Simulation summary

Crystal; Symmetry; Case; Functional; Remark; Result; experimental value
Lu2BiSbO6; R3; -; PBEsol; doubtful: two programs disagree under PBEsol; low-frequency dielectric constant 15.9; -
orthorhombic HfTi2Fe3Al6; Imm2, No. 44; -; PET-OMat-S (machine-learned potential); -; lowest Γ-point phonon frequency excluding acoustic modes (imaginary reported as negative) 88.60 cm^-1; -
orthorhombic Al3In5; Amm2, No. 38; -; HSE06; -; calculated band-gap energy 0.00 eV; -
monoclinic MgZn2Hg3S5Se; Cm, No. 8; -; r2SCAN; -; atomic volume 23.7 Å^3/atom; -
cubic ZrNi3B; Pm-3m, No. 221; -; HSE06; -; DOS within ~0.2 eV of E_F 0.587 states/eV per atom; -
Ti3GeO8; Pmmm; -; BEEF-vdW; -; calculated band-gap energy 1.37 eV; -
monoclinic Ba4SnSiO8; Pm, No. 6; -; HSE06; doubtful: the cell and its end members may not have kept one structure; mixing energy relative to Ba2SiO4 and Ba2SnO4 in the P21/m structure 29.49 meV atom⁻¹; -
monoclinic GeSn2Se6; C2/m, No. 12; -; r2SCAN+rVV10; doubtful; hole effective mass (harmonic mean over directions) 0.433 m_e; -
tetragonal CaPdAuGa2; I-4m2, No. 119; -; PBEsol; -; lowest Γ-point phonon frequency excluding acoustic modes (imaginary reported as negative) 51.76 cm^-1; -
tetragonal Ti2Ni3Al; P4/mmm, No. 123; -; PET-OMat-S (machine-learned potential); -; formation energy per atom -0.46 eV/atom; -
cubic nickel monoaluminide; P2_13, No. 198; -; HSEsol; -; atomic volume 11.7 Å^3/atom; NiAl (Pm-3m): volume 11.96 Å³/atom (diffraction)
orthorhombic In3AlSbP3; Pmm2, No. 25; -; PBEsol; -; lowest Γ-point phonon frequency excluding acoustic modes (imaginary reported as negative) 59.03 cm^-1; -
trigonal NiCuSb2; P-3m1, No. 164; -; GAM; -; "DOS within ~0.2 eV of E_F 0.363 states/eV per atom; Fermi velocity averaged over the Fermi surface 7.430 10⁵ m/s"; -
tetragonal zirconium orthogermanate; I4_1/amd, No. 141; +0.5% biaxial strain in the (001) plane; r2SCAN; without LO-TO splitting; highest optical phonon frequency at Γ 901 cm^-1; unstrained ZrGeO4 (I41/a): highest zone-centre phonon 802 cm⁻¹ (powder, Raman spectroscopy)
trigonal Rh3Zn2Sb; P-3m1, No. 164; +3% uniaxial strain along [11-20]; HSE06; -; calculated band-gap energy 0.00 eV; -
hexagonal K2CdHgSb2; P-6m2, No. 187; -; PET-MAD-S 1.6 (machine-learned potential); -; "stiffness matrix element C44 11.70 GPa; Poisson's ratio ν_H in the Hill approximation 0.214; longitudinal wave speed c_L in a polycrystal 3.050 km/s; aggregate shear-wave velocity V_S 1.839 km/s; Debye temperature Θ_D from the average sound velocity 186.3 K"; -